Computed values

We ran r2SCAN on MgMnOS (Cm) and found that its magnetic moment per atom is 0.00 μ_B/atom. We ran LDA on V4SeTe7 (P3m1) and found that its magnetic moment per atom is 0.18 μ_B/atom. We ran PBEsol on RuIr4Co3 (P2) (+6.75% shear strain between [001] and [010]) (remark: doubtful) and found that its magnetic moment per atom is 0.42 μ_B/atom. When iron diantimonide (FeSb2) (I4/mcm) is calculated with PBEsol, the magnetic moment per atom is 0.00 μ_B/atom. We ran r2SCAN on Ca2NiVO6 (Fm-3m) and found that its magnetic moment per atom is 0.10 μ_B/atom. We ran PBE on MnVO4 (P2_1/c) (+2.4% biaxial strain in the (010) plane) and found that its magnetic moment per atom is 0.67 μ_B/atom. We ran r2SCAN on CrMoCN (P3m1) and found that its magnetic moment per atom is 0.24 μ_B/atom. When BaVI6O18 (P1) is calculated with PBE+U, the magnetic moment per atom is 0.04 μ_B/atom. We ran PBE on RuFeO3 (R3m) and found that its magnetic moment per atom is 0.00 μ_B/atom. When SrCoSeO2 (P4/mmm) (on the lattice of SrCoSO2) is calculated with PBE, the magnetic moment per atom is 0.00 μ_B/atom. When chromium(III) telluride (Cr2Te3) (R-3) (+3.6% uniaxial strain along [0001]) is calculated with HSE06, the magnetic moment per atom is 0.02 μ_B/atom. When unstrained Cr2Te3 (P-31c) is measured, the net moment is 0.8 μB/atom (from magnetisation measurements). When Ce2Ni2In (P4/mbm) (on the lattice of La2Ni2In) is calculated with PBE, the magnetic moment per atom is 0.12 μ_B/atom. When TaTi2NbO8 (Pmmm) is calculated with PBEsol, the magnetic moment per atom is 0.01 μ_B/atom. We ran PBE on a sheet of MnPSe3 (remark: not the ground state) and found that its magnetic moment per atom is 0.99 μ_B/atom. We ran PBEsol on CoCu2 (I4/mmm) (+2.4% shear strain between [001] and [100]) and found that its magnetic moment per atom is 0.52 μ_B/atom. We ran PBE on CaMn4O8 (R-3m) (+1% biaxial strain in the (0001) plane, other dimensions held) and found that its magnetic moment per atom is 0.77 μ_B/atom. We ran r2SCAN on MnFe2Pt4Ni5 (Pmmm) (+2% uniaxial strain along [100]) and found that its magnetic moment per atom is 1.31 μ_B/atom. When Mn2Ge2Se3Te (Pm) is calculated with LDA (VWN), the magnetic moment per atom is 1.18 μ_B/atom. We ran PBE+U on Na3V6O13 (C2/m) and found that its magnetic moment per atom is 0.32 μ_B/atom. When Ba3Mn4Bi6Sb2 (Pbam) is calculated with PBE, the magnetic moment per atom is 0.93 μ_B/atom. We ran PBE on Mn2AlAs3 (P-6m2) and found that its magnetic moment per atom is 0.98 μ_B/atom. When TaVO5 (Pnma) is calculated with PBE+U, the magnetic moment per atom is 0.00 μ_B/atom. We ran r2SCAN on Sr3InMnO6 (C2/c) and found that its magnetic moment per atom is 0.36 μ_B/atom. When L12 Pd3Fe (Pm-3m) (-1.2% biaxial strain in the (001) plane) is calculated with PBE, the magnetic moment per atom is 1.06 μ_B/atom. As measured, unstrained Pd3Fe (Cu3Au type, Pm-3m) has a saturation moment per atom of 1.09 μB (0 K, ordered state). When Mn2ZnS3 (C2/m) (Immm order) is calculated with PBEsol (remark: not the ground state), the magnetic moment per atom is 1.43 μ_B/atom. When MoVTe4 (P-6m2) (+1.5% biaxial strain in the (0001) plane) is calculated with PBEsol, the magnetic moment per atom is 0.14 μ_B/atom. We ran PBE on SrFePt (Imma) (+2.4% uniaxial strain along [100], other dimensions held) and found that its magnetic moment per atom is 0.91 μ_B/atom. When μ-phase Ta7Fe6 (spins ferromagnetic) is calculated with TPSS, the magnetic moment per atom is 0.59 μ_B/atom. We ran PBEsol on NiVBiO6 (Cc) and found that its magnetic moment per atom is 0.22 μ_B/atom. When Sr2TiRuO6 (P4/mmm) (+2.4% biaxial strain in the (100) plane, other dimensions held) is calculated with r2SCAN, the magnetic moment per atom is 0.20 μ_B/atom. We ran r2SCAN on MnZnCr3O8 (P63mc) and found that its magnetic moment per atom is 0.85 μ_B/atom. When VPd3Ni2SiGe2 (Pm) (+2.4% biaxial strain in the (001) plane) is calculated with PBE, the magnetic moment per atom is 0.14 μ_B/atom.